DFT results

* BaPbZr2O6 (Pmm2), -1.5% biaxial strain in the (010) plane: GGA-PBE volume 14.7 Å³ per atom
* K1 N1 O3 (R32): PET-MAD-S 1.6+D3(BJ) (machine-learned potential) volume 16.8 Å³ per atom [measured: K1 N1 O3 (R3m): volume 15.04 Å³/atom (123 K, diffraction)]